DFT-r2SCAN run on CoCO3 (space group R-3c) finished: calculated minimum vertical gap between the valence and conduction bands = 1.75 eV
DFT-HSE06 run on spinel CdCr2Se4 finished: calculated minimum vertical gap between the valence and conduction bands = 1.63 eV; vs measured: band gap = 1.16 eV (20 K)
LAK run on NaCl-type CaSe, at the r2SCAN+rVV10 geometry finished: calculated minimum vertical gap between the valence and conduction bands = 3.67 eV; vs measured: smallest direct gap = 4.9 eV (NaCl structure, 2 K, at X)
GLLB-SC run on Ba3GeS5 (space group Pnma), at the r2SCAN+rVV10 geometry finished: calculated minimum vertical gap between the valence and conduction bands = 3.94 eV; vs measured: band gap = 3.0 eV (orthorhombic, single crystal)
HSE06+D3 run on KH3Se2O6 (space group Pbcn) finished: calculated minimum vertical gap between the valence and conduction bands = 6.28 eV; vs measured: optical gap = 4.9 eV (single crystal, 298 K, approximate value, optical absorption edge)
DD-r2SCANH with spin-orbit coupling run on mercury indium telluride HgIn2Te4 (space group I-42m), at the r2SCAN+rVV10 geometry finished: calculated minimum vertical gap between the valence and conduction bands = 1.06 eV; vs measured: band gap = 0.9 eV (defect stannite, single crystal, 300 K, direct, E perpendicular to c, electroreflectance)
an optimally tuned hybrid run on NdScO3 (space group Pnma), on the r2SCAN structure (remark: 4f levels left out) finished: calculated minimum vertical gap between the valence and conduction bands = 6.75 eV; vs measured: NdScO3 (Pnma): optical gap = 5.52 eV (extrapolated as a direct edge, at an unstated temperature, by spectroscopic ellipsometry, on a film)
MS2 run on double perovskite Ba2MgWO6 (space group Fm-3m) finished: calculated minimum vertical gap between the valence and conduction bands = 3.20 eV
rev-vdW-DF2 run on cesium mercury chloride Cs2HgCl4 (space group Pnma) finished: calculated minimum vertical gap between the valence and conduction bands = 2.77 eV
MS2 run on LiBa4Ga5Se12 (space group P-421c) finished: calculated minimum vertical gap between the valence and conduction bands = 2.34 eV
DFT-HSE06 run on orthorhombic perovskite SrPbO3, at the r2SCAN geometry finished: calculated minimum vertical gap between the valence and conduction bands = 1.38 eV; vs measured: band gap = 1.76 eV (optical)
B3LYP run on NaSmP2S6 (space group P21/c) (remark: 4f levels left out) finished: calculated minimum vertical gap between the valence and conduction bands = 4.05 eV
r2SCANh run on wurtzite BeO (space group P63mc), at the r2SCAN geometry finished: calculated minimum vertical gap between the valence and conduction bands = 9.48 eV; vs measured: band gap = 10.6 eV (wurtzite)
QSGW with the vertex run on rhombohedral perovskite CsGeBr3, at the r2SCAN+rVV10 geometry finished: calculated minimum vertical gap between the valence and conduction bands = 2.41 eV
B3LYP run on antifluorite Na2Te, at the r2SCAN+rVV10 geometry finished: calculated minimum vertical gap between the valence and conduction bands = 3.37 eV
DFT-PBEsol run on silver tungsten oxide Ag2WO4 (space group Pnn2) finished: calculated minimum vertical gap between the valence and conduction bands = 1.16 eV; vs measured: optical gap = 3.22 eV (at an unstated temperature, on a commercial sample)
QSGW with the vertex run on zinc blende GaAs, at the r2SCAN geometry finished: calculated minimum vertical gap between the valence and conduction bands = 1.60 eV; vs measured: band gap = 1.43 eV (sphalerite, at Γ)
optB86b-vdW run on perovskite BaZrS3 finished: calculated minimum vertical gap between the valence and conduction bands = 1.03 eV; vs measured: band gap = 1.96 eV (orthorhombic perovskite, single crystal, 80 K, photoluminescence)
r2SCANh run on Tl2Hg3Se4 (space group C2/c), on the r2SCAN+rVV10 structure finished: calculated minimum vertical gap between the valence and conduction bands = 1.96 eV; vs measured: optical gap = 1.57 eV (at an unstated temperature)
r2SCAN0 run on alpha-CdSO4 finished: calculated minimum vertical gap between the valence and conduction bands = 6.91 eV
PBE0 run on magnesium indium sulfide MgIn2S4 (space group Imma), at the r2SCAN geometry finished: calculated minimum vertical gap between the valence and conduction bands = 2.64 eV
HSEsol run on NaCl-type TmTe, 4f in valence finished: calculated minimum vertical gap between the valence and conduction bands = 0.58 eV; vs measured: band gap = 0.3 eV (approximate value)
DFT-HSE06 run on MnTiO3-I finished: calculated minimum vertical gap between the valence and conduction bands = 3.76 eV
r2SCAN0 run on c-In2O3 finished: calculated minimum vertical gap between the valence and conduction bands = 3.82 eV; vs measured: band gap = 2.8 eV (cubic)
DD-RSH-CAM with spin-orbit coupling run on YAG (Y3Al5O12), at the r2SCAN geometry finished: calculated minimum vertical gap between the valence and conduction bands = 8.09 eV; vs measured: optical gap = 6.4 eV (garnet, single crystal)
r2SCAN0 run on RbSc(SeO3)2 (space group P63mc) finished: calculated minimum vertical gap between the valence and conduction bands = 7.11 eV; vs measured: optical gap = 4.9 eV (298 K, UV-vis diffuse reflectance)
HSE06+D3 run on spinel ZnCr2Se4 (remark: D3 may have made this false) finished: calculated minimum vertical gap between the valence and conduction bands = 1.20 eV; vs measured: band gap = 1.28 eV (cubic normal spinel, single crystal, 300 K, optical)
HLE17 run on SrHI3O9 (space group P21/c), at the r2SCAN geometry finished: calculated minimum vertical gap between the valence and conduction bands = 3.61 eV
AM05 run on wulfenite (PbMoO4) (space group I41/a) finished: calculated minimum vertical gap between the valence and conduction bands = 2.84 eV
LAK run on LiF (space group Fm-3m) finished: calculated minimum vertical gap between the valence and conduction bands = 10.25 eV; vs measured: band gap = 14.2 eV
G0W0@PBE run on Na3Sn2ClF6 (space group R-3c), at the r2SCAN geometry finished: calculated minimum vertical gap between the valence and conduction bands = 5.65 eV
G0W0@r2SCAN run on defect chalcopyrite HgIn2Se4, at the r2SCAN+rVV10 geometry finished: calculated minimum vertical gap between the valence and conduction bands = 1.70 eV; vs measured: band gap = 1.45 eV